Simulation summary

formula; symmetry; case; theory; remark; result; experiment
monoclinic ordered Mg0.125Zn0.875O; Cm; -; r²SCAN; -; "electronic permittivity 4.06; lowest optical vibration at Γ 89 cm⁻¹; highest vibration at Γ, with the longitudinal shift 604 cm⁻¹; mean frequency of the polar vibrations 396 cm⁻¹"; -
Ti2In; I4/mmm; -; r²SCAN; -; calculated band gap 0.00 eV; -
tetragonal WCuSr2O6; I4/m; -; r²SCAN+U; -; formation energy -2.50 eV/atom; -
orthorhombic SnS2; Fdd2; -; r²SCAN; -; "shear modulus 7 GPa; Young's modulus 18 GPa"; -
HfB2O5; P21/c; -; r²SCANh; -; formation energy -3.07 eV/atom; -
(121) chrysoberyl-type Cr2BeO4 surface; -; -; r²SCAN+U; -; surface energy 2.06 J/m2; -
tetragonal FeTa4Ge; P4/nbm; -; r²SCAN; -; magnetic moment 0.00 μB/atom; -
tetragonal Ru2LuSi2; I4/mmm; -; r²SCAN; -; volume 16.1 Å³/atom; volume 16.11 Å³/atom (diffraction)
orthorhombic Hg2MgS3; Imm2; temperature: 600, bands: hse06, carriers: electrons, doping: 19; phonons at Γ and the response to a field (r²SCAN+rVV10); -; "static permittivity, as AMSET was given it 14.0; polar phonon's effective energy 24 meV"; -
orthorhombic ZnCa3O; Imma; -; r²SCAN; -; "density 3.03 g/cm³; energy above competing phases 54 meV/atom; cohesive energy 3.45 eV/atom; states at Fermi level 0.54 per eV per atom"; -
tetragonal TlCd3Sr4; I4/mmm; -; r²SCAN; -; bulk modulus 28 GPa; -
tetragonal Cs2SbBr5; I4mm; -; r²SCAN+rVV10; -; formation energy -1.41 eV/atom; Cs2SbBr5 (phase not stated): formation enthalpy -264.5 kcal/mol (298 K)
orthorhombic ZrCuKSe3; Cmcm; -; a learned potential, harmonic, on a structure that the potential relaxed and DFT didn't; -; "lowest optical phonon at Γ (negative if imaginary) by a learned potential 33 cm⁻¹; highest phonon at Γ without the LO shift by a learned potential 243 cm⁻¹; lowest phonon among the waves that double the cell (negative if imaginary) by a learned potential 17 cm⁻¹; most imaginary phonon (negative, or 0 if there is none) by a learned potential 0 cm⁻¹; top of the phonon spectrum by a learned potential 258 cm⁻¹; mean phonon frequency by a learned potential 139 cm⁻¹"; -
tetragonal MgBa2Ge2O7; P-421m; gap: HSE06, wavelength: 589, thickness: 500; r²SCAN with independent particles and HSE06's gap; -; "spread of the onset of absorption between polarisations 0.23 eV; absorption coefficient at 589 nm 0.00 per μm; limiting solar efficiency of a film 500 nm thick 0.0 %; electronic permittivity by independent particles 2.91; Abbe number 50.3"; -
tetragonal Au5Sc4Ca; P4/mmm; -; r²SCAN; -; bulk modulus 99 GPa; -
trigonal WTeSe; P-3m1; -; r²SCAN+D4; with spin-orbit coupling; energy above competing phases 57 meV/atom; -